With r2SCAN meta-GGA, we obtain for Ni2Al2Ge (P3m1) a mass density of 6.03 g/cm^3, a signed distance to the hull of all other phases (positive above) of 28 meV atom⁻¹, a cohesive energy per atom of 4.59 eV atom⁻¹ and a DOS at the Fermi level of 0.20 per eV per atom.
Calculations on CdZnS2 (Pmc21) with HSE06 hybrid DFT yield a calculated smallest direct gap of 2.66 eV and a bandgap calculated with spin–orbit coupling (SOC) of 2.65 eV.
With HSE06 with spin-orbit coupling, we obtain for Si3SbBr (P3m1, no. 156) a minimum direct gap minus fundamental gap from HSE06 with spin-orbit coupling of 0.46 eV and a decrease in the HSE06 bandgap on including SOC of 0.19 eV.
With r2SCAN meta-GGA, we obtain for the (0001) facet of Pb3Zr6N4 (P6_3/mmc, no. 194) a surface energy γ of 0.10 J/m2.
With r2SCAN meta-GGA, we obtain for the (211) facet of Ta3WNi2N (I4_1/amd, no. 141) (spin-paired calculation) a surface energy γ of 3.12 J/m2.
Calculations on Gd8Cr7O24 (P-1, no. 2) with r2SCAN meta-GGA (remark: the magnetic order is undecided) yield a max. atomic moment of 6.85 μ_B, a magnetization of 0.74 T and an energy advantage of parallel spin alignment over the best alternative arrangement of -16 meV per magnetic atom.
With r2SCAN meta-GGA, we obtain for V4WMo3O22 (P1, no. 1) a bulk modulus B_0 of 44 GPa.
Calculations on Sr3As2S6 (P2_1/c, no. 14) with optB86b-vdW yield a V/N of 24.8 Å^3/atom.
Calculations on the (100) surface of MnGeO4 (I41md) with HSE06, as a correction to r2SCAN+rVV10 yield a HSE06 ionization potential of 9.02 eV and a HSE06 electron affinity of the most stable surface of 6.52 eV.
Calculations on the (0001) surface of Zr4SnB2N2 (P63mc) with DFT (PBEsol) yield a surface energy γ of 1.96 J/m2.
Calculations on the (111) surface of TiGa3 (Pm-3m) with r2SCAN meta-GGA yield a workfunction of 4.29 eV.
With r2SCAN meta-GGA, we obtain for the (112) facet of ScC (Pnma, no. 62) a surface energy γ of 1.74 J/m2.
Calculations on YNb3O6 (P6322) with r2SCAN meta-GGA yield a ΔE_f of -2.99 eV atom⁻¹.
Calculations on NbIn31Sn15SbTe16 (P1) with r2SCAN+rVV10 yield a ΔE_f of -0.17 eV atom⁻¹.
Calculations on Fe2PN3 (Cmc2_1, no. 36) with r2SCAN meta-GGA yield a mass density of 4.92 g/cm^3, a signed distance to the hull of all other phases (positive above) of -30 meV atom⁻¹ and a cohesive energy per atom of 4.81 eV atom⁻¹.
Calculations on CaGd4Bi4O13 (C2/m) with r2SCAN meta-GGA yield a mass density of 6.96 g/cm^3, a signed distance to the hull of all other phases (positive above) of 54 meV atom⁻¹ and a cohesive energy per atom of 5.46 eV atom⁻¹.
Calculations on Ho3Cu3AlSi2 (Amm2, no. 38) with r2SCAN meta-GGA yield a modulus of elasticity in shear of 65 GPa and a modulus of elasticity in tension of 162 GPa.
Calculations on the (11-20) surface of SrYGa2As3 (P3m1) with r2SCAN meta-GGA (remark: on (11−20), N next to Ga and Y, H to As and Y) yield an E_a(NH3* dissociation, r2SCAN) of 0.66 eV and a TS energy for NH3 bond scission calculated with the r2SCAN meta-GGA of -0.45 eV.
With r2SCAN meta-GGA, we obtain for Mg4Rh7As6 (Im-3m) a V/N of 15.5 Å^3/atom. In the lab, it shows a volume of 15.43 Å³/atom (diffraction).
Calculations on AlB12C6N10 (Amm2, no. 38) with r2SCAN meta-GGA yield a ΔE_f of -0.89 eV atom⁻¹.
Calculations on Ba2ErNbO6 (I4/m) with HSE06 hybrid DFT (remark: 4f levels left out) yield a calculated smallest direct gap of 4.56 eV and a bandgap calculated with spin–orbit coupling (SOC) of 4.52 eV.
Calculations on Sr7EuAg8(AsO4)8 (Cm, no. 8) with r2SCAN meta-GGA (remark: the magnetic order is undecided) yield a net magnetization of 0.12 μB per atom.
With r2SCAN meta-GGA, we obtain for the (110) facet of Nb4VS4 (I4/m, no. 87) a workfunction of 3.59 eV.
With r2SCAN+rVV10, we obtain for KNa(HNO3)4(NO3)2 (P1, no. 1) a self-trapped hole (STH) level above E_v of 2.89 eV and a STH binding energy of 1.53 eV.
With r2SCAN meta-GGA, we obtain for the (010) surface of Na12Nb4O15(O2) (P1) a surface energy γ of 0.77 J/m2.
Calculations on Li6TeS2 (I4/mmm) with HSE06 hybrid DFT yield a ΔE_f of -1.33 eV atom⁻¹.
Calculations on the (0001) facet of Nb2O3 (R-3c, no. 167) with r2SCAN meta-GGA yield a workfunction of 3.61 eV.
With r2SCAN+rVV10, we obtain for BiAs (R3, no. 146) (spin-paired calculation) a ΔE_f of 0.04 eV atom⁻¹.
Calculations on the (100) surface of BiHf3Si3BO16 (P-4m2) with HSE06, as a correction to r2SCAN+rVV10 yield a HSE06 ionization potential of 8.76 eV and a HSE06 electron affinity of the most stable surface of 6.69 eV.
With r2SCAN meta-GGA, we obtain for Co3Ge2 (R-3m) a bulk modulus B_0 of 153 GPa.
Calculations on SrCu2GeSe2S2 (P3_121, no. 152) with a search for surface states (r2SCAN) yield a calculated portion of the bandgap spanned by surface states of 0.01 eV, a calculated energy by which filled surface states extend into the bandgap of 0.01 eV and a calculated energy depth to which empty surface states extend into the bandgap of 0.00 eV.
With r2SCAN+rVV10, we obtain for Cs2PdTe2 (Pmmn, no. 59) a V/N of 37.3 Å^3/atom.